Within DFT-PBEsol, CaMg2Sb2 in P-3m1 (-1.5% biaxial strain in the (0001) plane) is found to have a unit-cell parameter a of 4.573 Å, a lattice parameter c of 7.538 Å, a volumetric mass density of 4.040 g/cm^3, a mean nearest-neighbour (NN) spacing of 2.893 Å, a minimum first-shell distance around Sb of 2.814 Å and a maximum first-shell bond length around antimony of 3.208 Å. As measured, unstrained CaMg2Sb2 (Al2CaSi2 type, P-3m1) has a density of 3.95 g/cm³ (direct density measurement). As measured, unstrained CaMg2Sb2 (P-3m1) has a = 4.649, c = 7.561 Å (polycrystal, powder X-ray diffraction).
delta′-NbN in P63/mmc (-1% biaxial strain in the (0001) plane) was studied in DFT-PBEsol, where its unit-cell parameter a equals 2.928 Å, its lattice parameter c equals 5.539 Å, its volumetric mass density equals 8.632 g/cm^3, its mean nearest-neighbour (NN) spacing equals 2.185 Å, its minimum first-shell distance around N equals 2.185 Å and its maximum first-shell bond length around nitrogen equals 2.185 Å. Experiment gives unstrained NbN (phase not stated) a density of 8.4 g/cm³ (298 K). Experiment gives unstrained NbN (δ', P63/mmc) a = 2.97, c = 5.55 Å.
Pt (under an applied pressure of 20 GPa) was studied in DFT-PBEsol, where its unit-cell parameter a equals 3.841 Å, its volumetric mass density equals 22.86 g/cm^3, its mean nearest-neighbour (NN) spacing equals 2.716 Å, its minimum first-shell distance around Pt equals 2.716 Å, its maximum first-shell bond length around platinum equals 2.716 Å and its ΔV/V_0 equals -5.749 %. When Pt (fc cubic, Fm-3m) at ambient pressure is measured, the density is 21.5 g/cm³ (293 K). When Pt (fcc, Fm-3m) at ambient pressure is measured, a = 3.9 Å (foil, EXAFS).
C16 CuAl₂ (under an applied pressure of 6 GPa) was studied in DFT-PBEsol, where its unit-cell parameter a equals 5.899 Å, its lattice parameter c equals 4.752 Å, its volumetric mass density equals 4.721 g/cm^3, its mean nearest-neighbour (NN) spacing equals 2.470 Å, its minimum first-shell distance around Cu equals 2.376 Å and its maximum first-shell bond length around copper equals 2.518 Å. When CuAl2 (θ, I4/mcm) at ambient pressure is measured, the density is 4.36 g/cm³. When CuAl2 (C16, I4/mcm) at ambient pressure is measured, a = 6.05, c = 4.88 Å.
zinc-blende BN (under an applied pressure of 4 GPa) was studied in DFT-PBEsol, where its unit-cell parameter a equals 3.595 Å, its volumetric mass density equals 3.547 g/cm^3, its mean nearest-neighbour (NN) spacing equals 1.557 Å, its minimum first-shell distance around B equals 1.557 Å, its maximum first-shell bond length around boron equals 1.557 Å and its ΔV/V_0 equals -1.014 %. When BN (cubic (β), F-43m) at ambient pressure is measured, the density is 3480 kg/m³, or 3.48 g/cm³. When BN (zincblende, F-43m) at ambient pressure is measured, a = 3.615 Å (298 K).
AlN ([112̄0] axis strained uniaxially by -2.25%) was studied in DFT-PBEsol, where its unit-cell parameter a equals 3.113 Å, its lattice parameter c equals 5.011 Å, its volumetric mass density equals 3.286 g/cm^3, its mean nearest-neighbour (NN) spacing equals 1.881 Å, its minimum first-shell distance around N equals 1.881 Å and its maximum first-shell bond length around nitrogen equals 1.902 Å. Measurements on unstrained AlN (P63mc) find a density of 3.23 g/cm³ (typical polycrystalline ceramic). Measurements on unstrained AlN (wurtzite, P63mc) find a = 3.11, c = 4.97 Å.
Within DFT (r2SCAN), rhombohedral Ba₂NCl in R3̄m is found to have a unit-cell parameter a of 4.100 Å, a lattice parameter c of 22.86 Å, a volumetric mass density of 4.851 g/cm^3 and a mean nearest-neighbour (NN) spacing of 2.923 Å.
Within DFT-PBEsol, Ti₂CGe MAX phase in P6₃/mmc (ε_biax = +3% in the (0001) plane) is found to have a unit-cell parameter a of 3.145 Å, a lattice parameter c of 12.65 Å, a volumetric mass density of 5.529 g/cm^3, a mean nearest-neighbour (NN) spacing of 2.284 Å, a minimum first-shell distance around C of 2.135 Å and a maximum first-shell bond length around carbon of 2.135 Å. Experiment gives unstrained Ti2CGe (MAX phase, P63/mmc) a = 3.07, c = 12.93 Å. Experiment gives unstrained Ti2CGe (P63/mmc) a density of 5.68 g/cm³ (theoretical density from lattice parameters).